BaPdAuSn2 (P4/nmm, No. 129) by r2SCAN => plasma frequency 4.29 eV, rms Fermi velocity 6.09 ×10⁵ m/s, resistivity times mean free path 17.8 ×10⁻¹⁶ Ω m², lowest plasma frequency 2.46 eV, highest plasma frequency 4.96 eV, resistivity times mean free path along best axis 13.2 ×10⁻¹⁶ Ω m²
La2CoAgC (P4/mmm) by r2SCAN => plasma frequency 2.67 eV, rms Fermi velocity 3.61 ×10⁵ m/s, resistivity times mean free path 27.3 ×10⁻¹⁶ Ω m², lowest plasma frequency 2.60 eV, highest plasma frequency 2.70 eV, resistivity times mean free path along best axis 26.7 ×10⁻¹⁶ Ω m²
L10 MnIr by r2SCAN => plasma frequency 5.13 eV, rms Fermi velocity 5.43 ×10⁵ m/s, resistivity times mean free path 10.6 ×10⁻¹⁶ Ω m², lowest plasma frequency 4.18 eV, highest plasma frequency 5.55 eV, resistivity times mean free path along best axis 9.16 ×10⁻¹⁶ Ω m²
Cs3CaV2O8 (C2/m) by r2SCAN => plasma frequency 0.59 eV, rms Fermi velocity 0.79 ×10⁵ m/s, resistivity times mean free path 122 ×10⁻¹⁶ Ω m², lowest plasma frequency 0.30 eV, highest plasma frequency 0.87 eV, resistivity times mean free path along best axis 61.8 ×10⁻¹⁶ Ω m²
SrRhCu2 (Pmmn, No. 59) by r2SCAN => plasma frequency 3.48 eV, rms Fermi velocity 4.66 ×10⁵ m/s, resistivity times mean free path 20.2 ×10⁻¹⁶ Ω m², lowest plasma frequency 1.96 eV, highest plasma frequency 4.10 eV, resistivity times mean free path along best axis 14.3 ×10⁻¹⁶ Ω m²
PtAs (P-3m1, No. 164) by r2SCAN => plasma frequency 6.84 eV, rms Fermi velocity 9.83 ×10⁵ m/s, resistivity times mean free path 10.8 ×10⁻¹⁶ Ω m², lowest plasma frequency 5.65 eV, highest plasma frequency 7.37 eV, resistivity times mean free path along best axis 9.38 ×10⁻¹⁶ Ω m²
Ti3CoPd2 (P4/mmm, No. 123) by r2SCAN => plasma frequency 4.03 eV, rms Fermi velocity 3.37 ×10⁵ m/s, resistivity times mean free path 11.0 ×10⁻¹⁶ Ω m², lowest plasma frequency 2.71 eV, highest plasma frequency 4.56 eV, resistivity times mean free path along best axis 8.68 ×10⁻¹⁶ Ω m²
Ba4PdCu (P2/m, No. 10) by r2SCAN+rVV10 => plasma frequency 2.47 eV, rms Fermi velocity 3.65 ×10⁵ m/s, resistivity times mean free path 31.2 ×10⁻¹⁶ Ω m², lowest plasma frequency 2.30 eV, highest plasma frequency 2.61 eV, resistivity times mean free path along best axis 28.6 ×10⁻¹⁶ Ω m²
Ti5TaRu6 (Immm, No. 71) by r2SCAN => plasma frequency 4.35 eV, rms Fermi velocity 6.62 ×10⁵ m/s, resistivity times mean free path 17.8 ×10⁻¹⁶ Ω m², lowest plasma frequency 4.08 eV, highest plasma frequency 4.54 eV, resistivity times mean free path along best axis 16.1 ×10⁻¹⁶ Ω m²
Cs2RhBr6 (Fm-3m, No. 225) by r2SCAN+rVV10 => plasma frequency 0.42 eV, rms Fermi velocity 0.80 ×10⁵ m/s, resistivity times mean free path 230 ×10⁻¹⁶ Ω m², spin polarisation of current -99 %
Li4Pd3Si (R32, No. 155) by r2SCAN => plasma frequency 3.27 eV, rms Fermi velocity 4.33 ×10⁵ m/s, resistivity times mean free path 21.9 ×10⁻¹⁶ Ω m², lowest plasma frequency 3.05 eV, highest plasma frequency 3.38 eV, resistivity times mean free path along best axis 21.6 ×10⁻¹⁶ Ω m²
Ca2AgAu4Zn3 (P-4m2, No. 115) by r2SCAN => plasma frequency 5.30 eV, rms Fermi velocity 8.06 ×10⁵ m/s, resistivity times mean free path 14.8 ×10⁻¹⁶ Ω m², lowest plasma frequency 4.72 eV, highest plasma frequency 5.57 eV, resistivity times mean free path along best axis 13.4 ×10⁻¹⁶ Ω m²
La6IrPd3 (P21/c) by r2SCAN => plasma frequency 1.62 eV, rms Fermi velocity 1.89 ×10⁵ m/s, resistivity times mean free path 38.7 ×10⁻¹⁶ Ω m², lowest plasma frequency 1.56 eV, highest plasma frequency 1.69 eV, resistivity times mean free path along best axis 36.3 ×10⁻¹⁶ Ω m²
LaZn2Ge2 (I4/mmm, No. 139) by r2SCAN => plasma frequency 5.26 eV, rms Fermi velocity 7.54 ×10⁵ m/s, resistivity times mean free path 14.2 ×10⁻¹⁶ Ω m², lowest plasma frequency 4.21 eV, highest plasma frequency 6.91 eV, resistivity times mean free path along best axis 8.89 ×10⁻¹⁶ Ω m²
Mo2Zn9Ga3 (P-3m1, No. 164) by r2SCAN => plasma frequency 4.06 eV, rms Fermi velocity 6.44 ×10⁵ m/s, resistivity times mean free path 19.8 ×10⁻¹⁶ Ω m², lowest plasma frequency 4.01 eV, highest plasma frequency 4.16 eV, resistivity times mean free path along best axis 18.8 ×10⁻¹⁶ Ω m²
CaScIr (P4/nmm, No. 129) by r2SCAN => plasma frequency 2.54 eV, rms Fermi velocity 4.28 ×10⁵ m/s, resistivity times mean free path 34.2 ×10⁻¹⁶ Ω m², lowest plasma frequency 2.41 eV, highest plasma frequency 2.61 eV, resistivity times mean free path along best axis 33.6 ×10⁻¹⁶ Ω m²
La3S5 (P63/mcm, No. 193) by r2SCAN => plasma frequency 2.93 eV, rms Fermi velocity 11.3 ×10⁵ m/s, resistivity times mean free path 64.1 ×10⁻¹⁶ Ω m², lowest plasma frequency 0.16 eV, highest plasma frequency 5.08 eV, resistivity times mean free path along best axis 21.4 ×10⁻¹⁶ Ω m²
Y4AuTeSe2 (P2/m, No. 10) by r2SCAN+rVV10 => plasma frequency 2.98 eV, rms Fermi velocity 4.18 ×10⁵ m/s, resistivity times mean free path 25.0 ×10⁻¹⁶ Ω m², lowest plasma frequency 2.46 eV, highest plasma frequency 3.25 eV, resistivity times mean free path along best axis 21.2 ×10⁻¹⁶ Ω m²
BaScAu2Sb2 (P-3m1, No. 164) by r2SCAN+rVV10 => plasma frequency 2.68 eV, rms Fermi velocity 3.54 ×10⁵ m/s, resistivity times mean free path 26.3 ×10⁻¹⁶ Ω m², lowest plasma frequency 0.89 eV, highest plasma frequency 3.22 eV, resistivity times mean free path along best axis 18.6 ×10⁻¹⁶ Ω m²
Ca3Mg2Ag6 (Im-3m, No. 229) by r2SCAN => plasma frequency 4.35 eV, rms Fermi velocity 6.03 ×10⁵ m/s, resistivity times mean free path 16.9 ×10⁻¹⁶ Ω m²
Pd5Ge (Cmmm, No. 65) by r2SCAN => plasma frequency 4.39 eV, rms Fermi velocity 4.62 ×10⁵ m/s, resistivity times mean free path 12.6 ×10⁻¹⁶ Ω m², lowest plasma frequency 2.72 eV, highest plasma frequency 5.45 eV, resistivity times mean free path along best axis 8.23 ×10⁻¹⁶ Ω m²
Pd6Cu5In (Cmmm, No. 65) by r2SCAN => plasma frequency 5.46 eV, rms Fermi velocity 8.70 ×10⁵ m/s, resistivity times mean free path 14.7 ×10⁻¹⁶ Ω m², lowest plasma frequency 5.35 eV, highest plasma frequency 5.51 eV, resistivity times mean free path along best axis 14.5 ×10⁻¹⁶ Ω m²
ruthenium (R-3m, No. 166) by r2SCAN => plasma frequency 7.67 eV, rms Fermi velocity 6.08 ×10⁵ m/s, resistivity times mean free path 5.53 ×10⁻¹⁶ Ω m², lowest plasma frequency 5.28 eV, highest plasma frequency 8.61 eV, resistivity times mean free path along best axis 4.55 ×10⁻¹⁶ Ω m² [experiment: Ru (P63/mmc): product of resistivity and mean free path = 5.06 10⁻¹⁶ Ω m² (film, by Fuchs' model, Fuchs-Sondheimer fit of resistivity against thickness)]
Mn2C (Pnnm, No. 58) by r2SCAN => plasma frequency 4.32 eV, rms Fermi velocity 4.10 ×10⁵ m/s, resistivity times mean free path 11.3 ×10⁻¹⁶ Ω m², lowest plasma frequency 4.02 eV, highest plasma frequency 4.55 eV, resistivity times mean free path along best axis 10.9 ×10⁻¹⁶ Ω m²